{"compound": "RhLi2K2O4", "space_group": "C2/m", "method": "mTASK", "highest spin magnetic moment among all atomic sites [μ_B]": 0.631}
{"compound": "SnGe", "space_group": "P63mc", "method": "TPSS", "density of electronic states g(E) within roughly 0.2 eV on either side of the Fermi level [states/eV per atom]": 0.037}
{"compound": "C7H10O5", "space_group": "P2_1", "system": "at 6 GPa", "method": "GLLB-SC", "remark": "doubtful", "hole effective mass m_h* harmonically averaged over directions [m_0]": 6.459}
{"compound": "VO2", "space_group": "I4_1/amd", "measured": "VO2 (P21/c): volume = 9.79 Å³/atom (diffraction)", "method": "DFT (PBEsol)", "atomic volume [Å^3/atom]": 10.7}
{"compound": "TaHf2SSe5", "space_group": "Cm", "method": "r2SCAN+D3(BJ)", "average of the 6 shortest interatomic distances from the Ta site [Å]": 2.584}
{"compound": "W3Mo2Ru3", "space_group": "Pm", "system": "at 15 GPa", "method": "MACE-MPA-0 (machine-learned potential)", "atomic volume [Å^3/atom]": 14.5}
{"compound": "RhVTi", "space_group": "P2/c", "system": "+3% biaxial strain in the (001) plane", "method": "PET-OMAD-S (machine-learned potential)", "total energy per atom referenced to zero strain [meV/atom]": 19.00, "mean in-plane stress σ_∥ (positive = tensile) [GPa]": 7.114}
{"compound": "Ga2Zn2N2SO", "space_group": "Pm", "method": "DFT (PBEsol)", "enthalpy of formation [eV per atom]": -0.71}
{"compound": "BaLa2CuS5", "space_group": "I4/mcm", "method": "PET-OMat-S (machine-learned potential)", "atomic volume [Å^3/atom]": 24.0}
{"compound": "Ni3Pd3Co4", "space_group": "P3m1", "method": "EAM (force field)", "C44 [GPa]": 47.84, "Voigt-Reuss-Hill Poisson ratio ν_VRH": 0.344, "polycrystalline longitudinal sound velocity [km/s]": 4.895, "isotropic aggregate V_S [km/s]": 2.387, "Debye temperature Θ_D from the average sound velocity [K]": 344.9}
{"compound": "Cu2Ba2AsSbF2", "space_group": "P4mm", "method": "r2SCAN meta-GGA", "density of electronic states g(E) within roughly 0.2 eV on either side of the Fermi level [states/eV per atom]": 0.345}
{"compound": "rock salt HgS", "space_group": "Fm-3m", "measured": "HgS (cinnabar, P3121): density = 8 g/cm³ (mineral, rounded specific gravity)", "method": "DFT (PBEsol)", "ρ_calc [g/cc]": 9.540, "mean NN distance [Å]": 2.726, "a [Å]": 5.451, "average of the 6 shortest interatomic distances from the S site [Å]": 2.726}